At the DFT-PBEsol level, the (11-20) Sn6CuAu3Ni2 surface (space group P-31m) (d_slab = 10.7 Å) shows a theoretical band-gap energy of 0.00 eV.
According to DFT (LDA), a freestanding sheet of VMgI4 (space group P2/m) (2-layer stack) has a theoretical band-gap energy of 0.78 eV.
At the LAK level, TaZr2Si2 (space group P4/mbm) shows a theoretical band-gap energy of 0.00 eV.
At the HISS level, SrSiV2O8 (space group P-3) shows a theoretical band-gap energy of 5.20 eV.
According to hybrid DFT (HSE06), Ir2Ca3Sr2 (space group P-1) has a theoretical band-gap energy of 0.00 eV.
At the hybrid DFT (HSE06) level, LaY3Lu2N6 (space group C2) shows a theoretical band-gap energy of 1.05 eV.
According to DFT (r2SCAN), the (0 0 1) CaCl2-type PtO2 surface (d_slab = 7.9 Å) has a theoretical band-gap energy of 0.00 eV. As measured, PtO2 (P-3m1) has a band gap of 1.3 eV (film, optical).
According to MS1, the (1 0 0) VTaO5 surface (space group P4/n) (d_slab = 6.8 Å) has a theoretical band-gap energy of 2.74 eV.
According to hybrid DFT (HSE06), LaFe2Si (space group R3m) has a theoretical band-gap energy of 0.00 eV.
According to hybrid DFT (HSE06), the (1 0 0) Zn8PdCa3 surface (space group C2/m) (d_slab = 4.4 Å) has a theoretical band-gap energy of 0.00 eV.
According to hybrid DFT (HSE06), HgMg2SeSTe (space group Cm) has a theoretical band-gap energy of 1.06 eV.
At the DFT (r2SCAN) level, PrCrO4 (space group I41/amd) shows a theoretical band-gap energy of 0.00 eV.